Crystal & Symmetry & Case & measured & Functional & Remark & Theoretical E_gap [eV] \\
\hline
SnF2Cl2 & P2/c & at 4.5 GPa & - & HSE12 & - & 4.18 \\
NbOClBr2 & C2 & -2.4% uniaxial strain along [100] & - & LDA & - & 1.94 \\
Au5Pt & Cmmm & - & - & HSE06 & - & 0.00 \\
Pb4CdS5 & Immm & - & - & PBEsol & - & 0.45 \\
Cu2SiO3 & Imm2 & - & - & HSE06 & doubtful & 1.05 \\
ZnCu2Br4 & P-42m & - & - & revTPSS & - & 1.26 \\
alpha-GeTe & - & - & optical gap = 0.5 eV & HSE06 & - & 0.75 \\
RbC2O2 & C2/m & on the lattice of CsC2O2 & - & HSE06 & - & 4.28 \\
MgSiF6 & Fm-3m & - & - & DD-r²SCANH & - & 14.70 \\
Sr9P5N & Cm & - & - & HSE06 & - & 1.83 \\
kesterite ZnAg2SiS4 & - & - & ZnAg2SiS4 (Pc): optical gap = 3.28 eV (at an unstated temperature, by diffuse reflectance spectroscopy) & DD-r²SCANH & - & 3.26 \\
CdBeSe2 & P-4m2 & +1% biaxial strain in the (001) plane, other dimensions held & - & HSE06 & - & 2.45 \\
HfTe & P-6m2 & at 4 GPa & - & HSE12s & - & 0.00 \\
TlInO2 & R-3m & - & - & M06-HF & - & 7.37 \\
ordered Ga0.5Al0.5N & I-42d & -0.75% biaxial strain in the (001) plane & - & WC & - & 2.98 \\
γ-P3N5 & Imm2 & -1% uniaxial strain along [100] & P3N5 (amorphous): optical gap = 5.1 eV (film, approximate value) & DD-r²SCANH & - & 4.82 \\
Ni2MoWGe4Si4 & C222 & - & - & vdW-DF3-opt2 & - & 0.00 \\
Sr6SbAs2Br3 & C2/m & - & - & HSE06 & - & 1.90 \\
Al2Pt & I4/mcm & - & Al2Pt (Fm-3m): band gap = 0 eV (a metal, no gap) & PBEsol & - & 0.00 \\
AgCu & Fd-3m & - & - & LDA & - & 0.00 \\
ordered ZnS0.75Se0.25 & Cm & - & - & PBEsol & - & 1.78 \\
ordered Mg0.25Hg0.75S0.5Te0.5 & R3m & +1% biaxial strain in the (0001) plane & - & HSE06 & - & 0.00 \\
BiRb2SbO4 & C2 & +3% uniaxial strain along [100], other dimensions held & - & r2SCAN & - & 2.38 \\
Cd2HgZn3Te6 & P3m1 & - & - & r2SCAN & - & 0.83 \\
MgTiF6 & C2/m & - & - & HSE06 & - & 6.89 \\
Na2TeO4 & I-42m & - & - & HSE12s & - & 5.08 \\
Zn4YCd & P6/mmm & on the lattice of MgYZn4 & - & r2SCAN & - & 0.00 \\
NaCl-type BaO & - & - & band gap = 4.2 eV (single crystal) & LDA & - & 1.71 \\
cinnabar CdTe & - & +1.2% biaxial strain in the (10-10) plane & unstrained CdTe (phase not stated): band gap = 1.5 eV (bulk crystal) & PBEsol & doubtful: the gap is so narrow that the bands may be crossed or inverted & 0.05 \\
Ni2LaSi & Pmmn & - & - & SOGGA & - & 0.00 \\
Al2CS & I-42d & - & - & HSE06 & - & 2.53 \\
YTiMoIr2 & I-4m2 & - & - & LDA & - & 0.00 \\